Fe3Ni2Rh (space group No. 65) was studied in DFT (r2SCAN), where its volume equals 11.9 Å^3/atom.
Within r²SCAN+rVV10, C6H12CuN4OS2 (space group No. 9) is found to have a volume of 10.7 Å^3/atom. Measurements on C6H12CuN4OS2 (Cc) find a volume of 11.28 Å³/atom (293 K, diffraction).